compound	symmetry	system	lab value	method	remark	top optical phonon [cm-1]
K₂AgIrCl₆	P3̄m1	+1% uniaxial strain along [1-100]	-	MACE-MPA-0 (machine-learned potential)	without LO-TO splitting	299
ordered TiPtS₁.₅Se₂.₅	Pm	+2.25% uniaxial strain along [001], other dimensions held	-	r²SCAN+D3(BJ)	without LO-TO splitting	341
BaSrSi	F4̄3m	-	-	PBEsol	without LO-TO splitting	173
BiSF	P63mc	-	-	PBEsol	without LO-TO splitting	275
Zr₄PdLi	P4/mmm	-	-	PBEsol	without LO-TO splitting	370
NbSiBi	P4/nmm	-	-	r²SCAN	without LO-TO splitting	365
Mg₂SnSe₄	I4̄2m	on the lattice of Mg2GeSe4	-	PBEsol	without LO-TO splitting	287
Sr₆SnPbNF	F4̄3m	-	-	SevenNet-0+D3(BJ) (machine-learned potential)	without LO-TO splitting	338
Cs₂MoF₅	P4/mmm	+1.5% biaxial strain in the (001) plane	-	HSE06	not the ground state; without LO-TO splitting	503
Cs5AuI4	I4/mmm	-	-	PET-OMat-S (machine-learned potential)	without LO-TO splitting	68
PdPt	C2/m	-	-	PBEsol	without LO-TO splitting	223
ordered Ge₀.₂₅Si₀.₇₅	I4̄2d	+3% uniaxial strain along [100]	Ge0.25Si0.75 (diamond-type random alloy, Fd-3m): highest zone-centre phonon 502 cm⁻¹ (film, 300 K, Raman scattering)	Tersoff (force field)	without LO-TO splitting	519
MgYAu₂Cd₂	P3̄m1	+1.5% biaxial strain in the (0001) plane	-	HSE12	without LO-TO splitting	234
HfCoGe₂Si₂	R3m	-	-	PBEsol	without LO-TO splitting	427
NiAs-type RhBi	P6₃/mmc	-	-	PET-OMAD-S (machine-learned potential)	without LO-TO splitting	206
Ni₂AuGa	P4/mmm	-2.4% biaxial strain in the (001) plane	-	r²SCAN	without LO-TO splitting	247